DFT results

* SrHe$_{2}$TiF$_{6}$ in Fm$\bar{3}$m, cubic: DFT-LDA (remark: doubtful) m$_{e}$* 3.89 mₑ
* Mg$_{2}$Zn$_{2}$SSe$_{3}$ in P3m1, trigonal: HSE06 hybrid DFT atomic volume 24 Å³ per atom
* barium trisulfide (BaS$_{3}$) in Aea2, orthorhombic, +2.4% strain along [010], no Poisson relaxation: DFT (PBEsol) frequency of the lowest Γ-point optical mode (negative values denote imaginary frequencies) 46.31 cm⁻¹
* Rb$_{2}$CuAuC$_{4}$ in Pmmm, orthorhombic, 1 GPa: r2SCAN meta-GGA frequency of the lowest Γ-point optical mode (negative values denote imaginary frequencies) 26.12 cm⁻¹
* zinc selenide (ZnSe) in P3m1, trigonal, (0001) in-plane biaxial strain of +2%: r2SCAN meta-GGA atomic volume 23 Å³ per atom [measured: unstrained ZnSe (F-43m): volume = 22.55 Å³/atom (diffraction)]
* magnesium peroxide (MgO$_{2}$) in Pa$\bar{3}$, cubic, -4.5% biaxial strain in (001), no Poisson relaxation: DFT (PBEsol) (remark: without LO-TO splitting) highest optical phonon frequency at Γ 954 cm⁻¹
* hexagonal zinc telluride in P6$_{3}$mc, hexagonal: r2SCAN meta-GGA atomic volume 29 Å³ per atom [measured: volume = 27.59 Å³/atom (diffraction)]
* TiTa$_{4}$Mo in C2/m, monoclinic, under uniaxial strain of +1.5% in the [100] direction: PET-OMat-S (machine-learned potential) (remark: without LO-TO splitting) highest optical phonon frequency at Γ 224 cm⁻¹
* CdHgZn$_{2}$S$_{4}$ in P$\bar{4}$2m, tetragonal: r2SCAN meta-GGA m$_{e}$* 0.14 mₑ
* Rb$_{2}$BiSbO$_{4}$ in C2, monoclinic, under uniaxial strain of +1.5% in the [100] direction: HSE06 hybrid DFT calculated bandgap energy 3.0 eV
* beta-Ti$_{3}$Au: r2SCAN meta-GGA ΔE$_{f}$ -0.4 eV per atom
* Cu$_{2}$Sn$_{2}$As$_{3}$Sb in C2, monoclinic: r2SCAN meta-GGA atomic volume 25 Å³ per atom